Simulation summary

Task: estimate the r2SCAN+rVV10 result for BaNiO₂ (Cmcm).
Answer: net magnetic moment 0.00 μB per atom

Task: estimate the DFT (r2SCAN) result for Ru2NbSn (I4/mmm).
Answer: formation energy -0.31 eV per atom

Q: What does AFQMC on the volume (with the RPA's size correction and r2SCAN+rVV10's curve) give for NaNO₂ (Imm2)?
A: The volume by AFQMC is 12.91 Å³ per atom.
As measured, it has a volume of 13.92 Å³/atom (diffraction).

Task: estimate the DFT (r2SCAN) result for κ-Hf₉Mo₄Si.
Answer: density 12.00 g/cm³, energy above competing phases 9 meV/atom, cohesive energy 6.26 eV/atom and states at Fermi level 0.60 per eV per atom

Task: estimate the r2SCAN+U result for Cr2F5 (P-1).
Answer: largest atomic moment 2.91 μB, magnetisation 0.00 T and lead of parallel spins over the best other order -74 meV per magnetic atom
In experiments on Cr2F5 (C2/c), the ordered moment is 3.59 μB (for Cr, the larger of two sites', assigned to Cr²⁺, at 2 K, by neutron diffraction, on a powder).

Q: What does r2SCAN+rVV10 give for K4SrAs2 (R-3m)?
A: The density is 2.16 g/cm³, the energy above competing phases is 214 meV/atom, the cohesive energy is 2.17 eV/atom and the states at Fermi level is 0.14 per eV per atom.

Q: What does r2SCAN+rVV10 give for VMnNi2Sb2 (P21/m) (remark: the magnetic order is undecided)?
A: The net magnetic moment is 0.00 μB per atom.

Task: estimate the DFT-PBE result for Ru₂IrSb₃S₃ (Pc).
Answer: theoretical band gap 0.53 eV

Task: estimate the DFT (r2SCAN) result for Sr₄Be₃Ge₃F₂ (R3m).
Answer: formation energy -1.37 eV per atom

Task: estimate the DFT (r2SCAN) result for NbIr (Pnma).
Answer: density 14.16 g/cm³, cohesive energy 7.34 eV/atom and states at Fermi level 0.567 per eV per atom
In experiments on NbIr (L1_0, P4/mmm), the density is 15.2 g/cm³.

Q: What does DFT (r2SCAN) give for K3Au12Si4 (R3m)?
A: The volume is 25.8 Å³ per atom.

Q: What does r2SCAN+rVV10 give for Hg₃(BO₃)₂ (R3̄c)?
A: The density is 8.19 g/cm³, the energy above competing phases is -20 meV/atom and the cohesive energy is 4.35 eV/atom.

Q: What does DFT-PBE give for cubic RbNiF₃ (Pm3̄m)?
A: The volume is 14.0 Å³ per atom.
Measurements on RbNiF3 (P63/mmc) find a volume of 14.09 Å³/atom (diffraction).

Q: What does DFT-PBE give for Cs₂PtC₂ (P3̄m1)?
A: The theoretical band gap is 1.23 eV.

Q: What does DFT (r2SCAN) give for KLi2PS4 (I-42m)?
A: The electronic permittivity by r2SCAN is 3.89.

Q: What does r2SCAN+D3 give for CaF₂·4H₂O (C2)?
A: The formation energy is -1.66 eV per atom.

Task: estimate the DD-RSH-CAM with spin-orbit coupling result for BaSrPI (R3̄m).
Answer: theoretical excess of the least direct gap over the band gap by DD-RSH-CAM 0.02 eV

Task: estimate the DFT (r2SCAN) result for Be₈BC₃H (P4mm).
Answer: volume 6.7 Å³ per atom

Q: What does r2SCAN+U with independent particles and HSE06's gap give for Co₃As₂O₆ (I4̄3m) (gap: HSE06, wavelength: 589, thickness: 500)?
A: The electronic permittivity by independent particles is 3.52.

Task: estimate the DFT-PBE result for Se (R3̄).
Answer: density 3.97 g/cm³, energy above competing phases 28 meV/atom and cohesive energy 2.60 eV/atom
As measured, Se (R-3) has a density of 4.71 g/cm³ (rhombohedral Se6). As measured, Se (P3121) has a cohesive energy of 54.3 kcal/mol, or 2.35 eV per atom.

Task: estimate the DFT-PBEsol result for U₂Ru₂Sn (P4/mbm).
Answer: net magnetic moment 0.00 μB per atom

Task: estimate the hybrid DFT (HSE06) result for CrF2 (P21/c).
Answer: theoretical least direct gap 4.02 eV and density 3.72 g/cm³
Measurements on it find a density of 3.79 g/cm³ (monoclinic).

Task: estimate the r2SCAN+rVV10 result for LuAgSe2 (R-3m).
Answer: density 7.94 g/cm³, energy above competing phases 27 meV/atom and cohesive energy 4.60 eV/atom
Measurements on LuAgSe2 (orthorhombic, AgErSe2 type, P212121) find a density of 7.64 g/cm³ (X-ray density).

Task: estimate the DFT-PBE result for BaLa₂PdO₅ (P4/mbm).
Answer: theoretical band gap 2.34 eV

Task: estimate the r2SCAN+rVV10 result for CdSiAs₂ (P4̄m2).
Answer: net magnetic moment 0.00 μB per atom

Task: estimate the DFT (r2SCAN) result for Ba₂Rh₉Zn₂In₆ (R3̄m) (spin-restricted).
Answer: shear modulus 48 GPa and Young's modulus 126 GPa

Task: estimate the r2SCAN+U result for CuCo₃O₄ (Cmce).
Answer: volume 9.7 Å³ per atom

Q: What does hybrid DFT (HSE06) give for NaMgSb (P6₃mc)?
A: The theoretical least direct gap is 1.47 eV.

Task: estimate the r2SCAN+rVV10 result for LuOF (R3̄m).
Answer: theoretical band gap 5.12 eV

Task: estimate the DFT-PBE result for Li4Ga (I4/m).
Answer: net magnetic moment 0.00 μB per atom

Q: What does DFT (r2SCAN) give for ScMoO3 (R3c)?
A: The largest atomic moment is 1.49 μB, the magnetisation is 0.00 T and the lead of parallel spins over the best other order is -149.8 meV per magnetic atom.

Task: estimate the DFT-PBE result for Tb2CuGe4O12 (P-1).
Answer: volume 13.8 Å³ per atom
Measurements on it find a volume of 13.33 Å³/atom (diffraction).